DFT results

* PbBi2S2Te2 [R3m]: DFT-LDA formation energy per atom -0.16 eV/atom
* NbS5SeW2, 2D sheet, +3% uniaxial strain along the shortest lattice vector, other dimensions fixed: GGA-PBE calculated band gap 0.00 eV
* orthorhombic Si2TaZr [Pmmm, no. 47]: GGA-PBE atomic volume 17.0 Å^3/atom
* tetragonal NbO6SnSr2 [P4/mmm, no. 123]: GGA-PBE K0 78 GPa
* cadmium(II) iodide, 2D sheet, -1.5% equibiaxial in-plane strain: PBEsol+D3 calculated band gap 2.38 eV
* Sn3SiGe5C9 [P31m], -2% biaxial strain in the (0001) plane: GGA-PBEsol directional harmonic mean hole mass ⟨1/mh*⟩⁻¹ 0.403 m₀, average of the two in-plane principal stresses (tension taken as positive) -8.956 GPa
* Ga2NSb [P3m1]: GGA-PBEsol density of states within about 0.4 eV of the Fermi energy 0.324 states/eV per atom
* CdCl2, sheet: GGA-PBEsol (remark: doubtful) directional harmonic mean hole mass ⟨1/mh*⟩⁻¹ 1.048 m₀
* Ba4MgZr5O15 [Cmmm]: r2SCAN+rVV10 calculated band gap 3.54 eV
* monoclinic Cd3HgSe2Te2 [Pm, no. 6]: GGA-PBEsol calculated band gap 0.00 eV
* trigonal Fe6Pb2Si3Sn [P3m1, no. 156]: GGA-PBEsol atomic volume 15.1 Å^3/atom
* cubic AgMnSi [F-43m, no. 216]: GGA-PBEsol atomic volume 17.3 Å^3/atom
* rhombohedral MgO2Zn [R-3m, no. 166], +2.4% biaxial strain in (0001), no Poisson relaxation: HSE06@PBE calculated band gap 4.12 eV [experiment: MgO2Zn (alloy, P63mc): band gap = 4.5 eV (film)]
* monoclinic Ag2GePbS4 [C2/m, no. 12]: PET-OMat-S (machine-learned potential) G_Hill 18.17 GPa, Hill-averaged Young's modulus 49.94 GPa, Poisson's ratio (Voigt–Reuss–Hill average) 0.374, polycrystalline longitudinal sound velocity 3.768 km/s, transverse wave speed cT in a polycrystalline solid 1.689 km/s, elastic-constant Debye temperature TD 207.8 K
* orthorhombic Mn3Si3Ti2 [Ima2, no. 46]: GGA-PBE maximum spin magnetic moment on a single atom 1.800 Bohr magnetons
* rhombohedral BiCa4Cu2Pb [R-3m, no. 166]: GGA-PBE formation energy per atom -0.40 eV/atom
* tetragonal BaO6SnTi2 [P4/mmm, no. 123]: GGA-PBEsol formation energy per atom -2.79 eV/atom
* Si2GeC [P1]: r²SCAN calculated band gap 0.00 eV
* hexagonal Mo3S8Sn [P-6m2, no. 187], +1% biaxial strain in (0001), no Poisson relaxation: GFN1-xTB (tight binding) calculated band gap 0.51 eV
* InGaSe2 [P-3m1], +1.2% biaxial strain in the (0001) plane: GW (G₀W₀@PBE) calculated smallest direct gap 0.856 eV
* S4Se2VW2, 2D sheet: GGA-PBEsol density of states within about 0.2 eV of the Fermi energy 0.474 states/eV per atom, maximum spin magnetic moment on a single atom 0.002 Bohr magnetons
* HfTi2N3 [I4/mmm]: LAK formation energy per atom -1.82 eV/atom
* chalcopyrite copper indium telluride, +1.5% (110) biaxial strain: PET-MAD-S 1.6 (machine-learned potential) atomic volume 30.8 Å^3/atom [experiment: unstrained CuInTe2 (I-42d): volume = 29.33 Å³/atom (diffraction)]
* trigonal CGe2SnV2 [P3m1, no. 156]: DFT-LDA calculated band gap 0.00 eV
* matlockite-type SrFCl [P4/nmm], +2.4% biaxial strain in the (001) plane, other dimensions held: GGA-PBEsol lowest zone-center optical phonon frequency (negative if imaginary) 100.2 cm^-1, mean clamped-ion dielectric constant 2.931, long-wavelength refractive index n∞ averaged over polarisation directions 1.712, birefringence Δn (ne − no) -0.016 [experiment: unstrained SrFCl (tetragonal, P4/nmm): refractive index = 1.627 (at 589 nm, along c); unstrained SrFCl (P4/nmm): electronic permittivity = 2.645 (along c)]
* trigonal AsB2N [P3m1, no. 156]: GGA-PBEsol theoretical density 4.770 g/cm^3, mean nearest-neighbor separation 1.719 Å, cell length a 2.982 Å, unit-cell parameter c 4.999 Å, average nearest-neighbor distance at the 4-coordinate As site 1.964 Å
* La2MoN2O2 [P-6m2], at 3 GPa: WC net magnetization 0.13 Bohr magnetons per atom
* trigonal Au2Ge2Te5 [P-3m1, no. 164], P-3m1-ordered, unlike-pair fraction 14%: vdW-DF2 (remark: doubtful: it includes the strain energy of another functional's geometry) E_rel (reference: P-3m1 ordering, 29% unlike pairs) -33.55 meV/atom
* trigonal CdSeTeZn [P3m1, no. 156]: HSEsol calculated band gap 1.38 eV
* trigonal Mn2O6ScY [P-3m1, no. 164]: GGA-PBE atomic volume 12.1 Å^3/atom
* trigonal antimony triiodide [P-31m, no. 162]: r²SCAN (remark: doubtful: it includes the strain energy of another functional's geometry) formation energy per atom -0.55 eV/atom [experiment: SbI3 (hexagonal, R-3): formation enthalpy = -100.4 kJ/mol (298 K)]
* monoclinic CdSSe2Zn2 [Cm, no. 8], uniaxial [100] strain of +1%, laterally clamped: GGA-PBE calculated smallest direct gap 0.913 eV